SiGe3O8 (space group Immm, No. 71) (external pressure of 3 GPa) was studied in PET-OMat-S (machine-learned potential), where its volume equals 9.2 Å³ per atom. Sc3NiGe3 (space group Pnma, No. 62) was studied in PBE, where its volume equals 17.8 Å³ per atom. NiAs-type TiS (uniaxial [0001] strain of -1%) was studied in PET-OMAD-S (machine-learned potential), where its volume equals 14.2 Å³ per atom. As measured, unstrained TiS (P63/mmc) has a volume of 15.18 Å³/atom (diffraction). BiSbTe3 (space group Pmc21, No. 26) was studied in MACE-MPA-0 (machine-learned potential), where its volume equals 37.1 Å³ per atom. Sr2Co3O5 (space group C2/m, No. 12) was studied in PBE+U, where its volume equals 14.0 Å³ per atom. Within PBEsol, Pt4GeSi (space group P-6m2, No. 187) is found to have a volume of 14.9 Å³ per atom. Within r2SCAN, TiO2 (space group P42/nmc, No. 137) is found to have a volume of 9.8 Å³ per atom. In the lab, TiO2 (P42/mnm) shows a volume of 10.39 Å³/atom (diffraction). Within r²SCAN+D3(BJ), Mg2SbSe2 (space group P63/mmc, No. 194) is found to have a volume of 24.9 Å³ per atom. Within PET-OMAD-S (machine-learned potential), LiPdIn2 (space group Fm-3m, No. 225) is found to have a volume of 17.3 Å³ per atom. MgZnW2O8 (space group P2, No. 3) (uniaxial [001] strain of +0.5%) was studied in PBEsol, where its volume equals 11.0 Å³ per atom. Gd2Zn17 (space group R-3m, No. 166) was studied in SevenNet-0 (machine-learned potential), where its volume equals 16.3 Å³ per atom. Measurements on it find a volume of 16.19 Å³/atom (diffraction). Within SevenNet-l3i5 (machine-learned potential), Mn4N (space group Pm-3m, No. 221) is found to have a volume of 10.5 Å³ per atom. In the lab, Mn4N (Pm-3m) shows a volume of 11.57 Å³/atom (diffraction). Within SevenNet-l3i5 (machine-learned potential), Mg2SnPCl3 (space group P4/mmm, No. 123) is found to have a volume of 22.8 Å³ per atom. Li4CrMnO6 (space group C2/c, No. 15) was studied in PBE+U, where its volume equals 8.7 Å³ per atom. Y2Sc3N5 (space group C2/m, No. 12) was studied in PBE, where its volume equals 12.9 Å³ per atom. Within PBEsol, Y6NiI10 (space group P-1) (-0.75% uniaxial strain along [001]) is found to have a volume of 35.2 Å³ per atom. In the lab, unstrained Y6NiI10 (P-1) shows a volume of 36.06 Å³/atom (293 K, diffraction). NiCrO4 (space group Cmcm) (+1.6% biaxial strain in the (001) plane) was studied in MACE-MPA-0 (machine-learned potential), where its volume equals 12.5 Å³ per atom. Measurements on unstrained NiCrO4 (Cmcm) find a volume of 11.57 Å³/atom (diffraction). Within LDA, Na2TaNbO6 (space group R-3, No. 148) is found to have a volume of 11.5 Å³ per atom. Within MEAM (force field), CoPd (space group Imma, No. 74) is found to have a volume of 13.0 Å³ per atom. NbRu (space group P4/mmm) (at 15 GPa) was studied in PET-OMat-S (machine-learned potential), where its volume equals 15.2 Å³ per atom. Measurements on NbRu (P4/mmm) at ambient pressure find a volume of 15.21 Å³/atom (diffraction). Within r2SCAN, Hf3ZrTi2N6 (space group C2/m) is found to have a volume of 11.0 Å³ per atom. In2Ga3As3Bi2 (space group R3m) was studied in LDA, where its volume equals 27.5 Å³ per atom. Within rVV10, Si4C3Ge (space group P3m1, No. 156) is found to have a volume of 13.8 Å³ per atom. Within r2SCAN, Sc5Al2P7 (space group C2/m) (-2% biaxial strain in the (010) plane) is found to have a volume of 17.6 Å³ per atom. TiMoN2 (space group P-6m2, No. 187) (external pressure of 4 GPa) was studied in PBEsol, where its volume equals 9.4 Å³ per atom. Within PBE+D3(BJ), WMoS2Se2 (space group P-3m1, No. 164) is found to have a volume of 18.6 Å³ per atom. W3ReS8 (space group P-6m2, No. 187) (external pressure of 1.5 GPa) was studied in GFN1-xTB (tight binding) (remark: doubtful: it relaxed to a cell whose proportions differ from the given one's by over 8%), where its volume equals 16.8 Å³ per atom. Within SevenNet-l3i5 (machine-learned potential), KLaHfTiO6 (space group F-43m) is found to have a volume of 13.1 Å³ per atom. Within PBE, Pr5Co2In4 (space group Pbam, No. 55) is found to have a volume of 26.0 Å³ per atom. Within optB88-vdW, WMoO6 (space group Imma, No. 74) is found to have a volume of 14.2 Å³ per atom. Within Stillinger-Weber (force field), Cd5ZnSSe5 (space group Pm) is found to have a volume of 26.3 Å³ per atom. Within SevenNet-0 (machine-learned potential), Mo6PtAl (space group Pm-3, No. 200) (uniaxial [001] strain of +2%) is found to have a volume of 15.8 Å³ per atom.